First-principles data

SevenNet-l3i5+D3(BJ) (machine-learned potential) gives Gd2O2Se (P-3m1) (+0.75% uniaxial strain along [0001]) (remark: without LO-TO splitting) a top optical phonon of 410 cm⁻¹.

GGA-PBEsol predicts that WAl3 (I4/mmm) (remark: without LO-TO splitting) has a top optical phonon of 374 cm⁻¹.

GGA-PBE gives ordered W0.5Mo0.5 (Cmmm) (remark: without LO-TO splitting) a top optical phonon of 242 cm⁻¹.

In the lab, CrN (Fm-3m) shows a highest zone-centre phonon of 403 cm⁻¹ (film, 300 K, far-infrared ellipsometry). GGA-PBEsol gives rock-salt CrN (Fm-3m) (remark: not the ground state; without LO-TO splitting) a top optical phonon of 287 cm⁻¹.

MACE-MPA-0 (machine-learned potential) gives FeIrPd2 (Fm-3m) (remark: without LO-TO splitting) a top optical phonon of 156 cm⁻¹.

MACE-MPA-0 (machine-learned potential) predicts that LiCaHfNbO6 (F-43m) (remark: without LO-TO splitting) has a top optical phonon of 903 cm⁻¹.

SevenNet-l3i5 (machine-learned potential) gives ordered Ta0.5Nb0.5Ni3 (Pmm2) (remark: without LO-TO splitting) a top optical phonon of 249 cm⁻¹.

SevenNet-0 (machine-learned potential) predicts that Ru2Co3Ni5 (P-6m2) (remark: without LO-TO splitting) has a top optical phonon of 310 cm⁻¹.